Calculated properties

1. trigonal tellurium: SevenNet-l3i5 (machine-learned potential) (remark: without LO-TO splitting) highest zone-center phonon 103 cm⁻¹; vs measured: highest zone-centre phonon 142 cm⁻¹ (Raman)
2. tin triphosphide (R-3m), 4 GPa: PBE (remark: without LO-TO splitting) highest zone-center phonon 383 cm⁻¹
3. SnSi<sub>3</sub> (R3m), under uniaxial strain of +3% in the [0001] direction: CHGNet 0.3.0 (machine-learned potential) (remark: without LO-TO splitting) highest zone-center phonon 298 cm⁻¹
4. AlSi<sub>2</sub>NbO<sub>8</sub> (I-4m2): MACE-MPA-0+D3(BJ) (machine-learned potential) (remark: without LO-TO splitting) highest zone-center phonon 1033 cm⁻¹
5. MgZnHf<sub>2</sub>O<sub>6</sub> (R3): PBEsol (remark: without LO-TO splitting) highest zone-center phonon 663 cm⁻¹
6. In2GaAs3 (Imm2): SevenNet-0 (machine-learned potential) (remark: without LO-TO splitting) highest zone-center phonon 213 cm⁻¹
7. W3Ta3Co7 (R3m): EAM (force field) (remark: without LO-TO splitting) highest zone-center phonon 381 cm⁻¹
8. ScGaAl<sub>2</sub>N<sub>4</sub> (P3m1): PET-OMat-S (machine-learned potential) (remark: without LO-TO splitting) highest zone-center phonon 765 cm⁻¹
9. Ga<sub>2</sub>AlAsSb<sub>2</sub> (P3m1), +0.5% (0001) biaxial strain: PBEsol (remark: without LO-TO splitting) highest zone-center phonon 350 cm⁻¹
10. zinc-blende AlP (F-43m): LDA (remark: without LO-TO splitting) highest zone-center phonon 441 cm⁻¹; vs measured: zone-centre TO phonon 54.6 meV (300 K)
11. tetra-auricupride (AuCu): PBE (remark: without LO-TO splitting) highest zone-center phonon 185 cm⁻¹
12. zinc oxide (F-43m), (111) in-plane biaxial strain of +3%, no out-of-plane cell relaxation: rigid-ion Morse (force field) (remark: without LO-TO splitting) highest zone-center phonon 410 cm⁻¹; vs measured: unstrained ZnO (P63mc): highest zone-centre phonon 551.7 cm⁻¹ (single crystal, 10 K, inelastic neutron scattering)